When AlCuY (space group P$\bar{6}$2m) is calculated with LDA (remark: doubtful: it includes the strain energy of another functional's geometry), the enthalpy of formation is -0.49 eV atom⁻¹.
We ran r2SCAN-L on rock-salt zirconium mononitride (space group Fm$\bar{3}$m) (uniaxial strain ∥ [001]: +2.4%) and found that its calculated band gap is 0.00 eV. Experiment gives unstrained ZrN (Fm-3m) a band gap of 0 eV (a metal, no gap).
When Ga$_{4}$GeO$_{4}$ (space group I$\bar{4}$) is calculated with r2SCAN+D3(BJ)-ATM (remark: doubtful: it includes the strain energy of another functional's geometry), the enthalpy of formation is -1.35 eV atom⁻¹.
When InAlN2 (space group I-42d) is calculated with revPBE0, the calculated lowest direct band-gap energy E$_{dir}$ is 3.242 eV. In experiments on Al0.5In0.5N (alloy, wurtzite, P63mc), the optical gap is 2.56 eV (film, sputtered on sapphire, degenerate n-type 10^20-10^21 cm-3, Burstein-Moss shifted).
We ran SevenNet-l3i5 (machine-learned potential) on MgZn4SSe4 (space group I-4m2) (+2% uniaxial strain along [001], other dimensions held) (remark: without LO-TO splitting) and found that its highest phonon wavenumber at q = 0 (without LO–TO splitting) is 311 cm-1.
We ran r2SCAN on Ba$_{2}$LaO$_{6}$Zr (space group C2/m) (uniaxial strain ∥ [010]: -0.8%) and found that its cell parameter a is 10.69 Å, its lattice constant b is 6.117 Å, its lattice constant c is 6.258 Å, its ρ is 5.945 g/cm3, its average nearest-neighbor distance is 2.243 Å and its distance from zirconium to the closest atom in its first coordination shell is 2.097 Å.
When AlCTaZr (space group P6$_{3}$mc) is calculated with HSE06, the DOS near E$_{F}$ (about ±0.2 eV) is 0.270 states/eV per atom.
We ran r2SCAN on Ruddlesden–Popper Cl$_{2}$Cs$_{2}$I$_{2}$Pb (remark: doubtful: two programs disagree under PBEsol) and found that its average ε$_{∞}$ is 3.390 and its isotropically averaged refractive index n(λ → ∞) is 1.841.
When Zn2GaAl3O8 (space group R-3m) (+2.4% biaxial strain in the (0001) plane) is calculated with r2SCAN, the cell parameter a is 5.874 Å, the lattice constant c is 14.02 Å, the ρ is 4.869 g/cm3, the average nearest-neighbor distance is 1.944 Å, the distance from zinc to the closest atom in its first coordination shell is 1.967 Å and the first-shell Zn bond distance (max.) is 1.985 Å.
We ran PET-OMat-S (machine-learned potential) on Nb3W2Mo (space group P2/m) (+2.25% uniaxial strain along [001], other dimensions held) and found that its strain energy is 7.886 meV/atom and its longitudinal stress in uniaxial tension (+) or compression (−) is 6.384 GPa.
When NbNiSi (space group P63mc) is calculated with r2SCAN, the resistivity ρ at 300 K is 83.2 μΩ-cm.
When CsLiZrBr4Cl2 (space group C2) is calculated with AM05 (remark: doubtful), the electron effective mass m* is 3.37 mₑ.
When C$_{4}$SiTaZr$_{2}$ (space group P3m1) (at 4.5 GPa) is calculated with r2SCAN, the DOS near E$_{F}$ (about ±0.2 eV) is 0.433 states/eV per atom.
When GeMgO$_{4}$Zn (space group Imma) is calculated with PBEsol, the calculated band gap is 1.98 eV.
We ran r2SCANh on MgSSeTeZn$_{2}$ (space group P1) and found that its calculated band gap is 2.38 eV.
We ran r2SCAN on CdMg$_{2}$Ni$_{3}$Zn$_{2}$ (space group Immm) and found that its frequency of the lowest Γ-point optical mode (negative values denote imaginary frequencies) is 76.25 cm-1.